1. lanthanum orthoniobate (P-4m2): HSE06 calculated smallest direct gap 3.454 eV [experimental value: LaNbO4 (monoclinic fergusonite, C2/c): band gap 4.35 eV (powder, UV-vis diffuse reflectance)]
2. Hf2TaNi2Si3 (Cm), -0.8% biaxial strain in the (001) plane: PBE density of states within about 0.4 eV of the Fermi energy 0.435 states/eV per atom
3. Sc2InGaO6 (R3), +1.5% uniaxial strain along [1-100]: PBEsol (remark: without LO-TO splitting) maximum zone-center phonon frequency (no LO-TO splitting) 629 cm-1
4. HfMoO4 (P2_1/c): LDA (remark: doubtful: it includes the strain energy of another functional's geometry) E_f -3.00 eV per atom
5. Tl2SnGeCl6 (Pm): MS2 average electron effective mass 1.09 m₀
6. RhAl3 (Pm-3m): PBE a-axis lattice constant 3.874 Å, density ρ 5.250 g cm⁻³, mean nearest-neighbour (NN) spacing 2.739 Å
7. AlBN2 (R3m), at 2.5 GPa: PBEsol cell volume per atom 8.1 A^3/atom
8. AlInN2 (P3m1), on the lattice of AlGaN2: PBEsol Hill-averaged shear modulus GH 51.72 GPa, Young's modulus (Voigt–Reuss–Hill average) 146.9 GPa, single-crystal elastic constant C11 381.0 GPa, single-crystal elastic constant C12 260.2 GPa, single-crystal elastic constant C13 256.6 GPa
9. GaAl2P2As (P3m1): PBEsol E_f -0.48 eV per atom
10. CsBaClI2 (P4/mmm): MACE-MPA-0 (machine-learned potential) minimum optical phonon frequency ω_min at the Γ point (imaginary modes negative) -33.30 cm-1
11. ZnSnGe2O4 (Cm): rev-vdW-DF2 average electron effective mass 0.40 m₀
12. LiRhAl2 (Fm-3m), +2% biaxial strain in the (001) plane: r²SCAN density of states within about 0.2 eV of the Fermi energy 0.357 states/eV per atom, average Fermi velocity 8.428 10⁵ m/s, E(ε) − E(0) 4.062 meV per atom, ⟨σ∥⟩ (tension positive) 2.653 GPa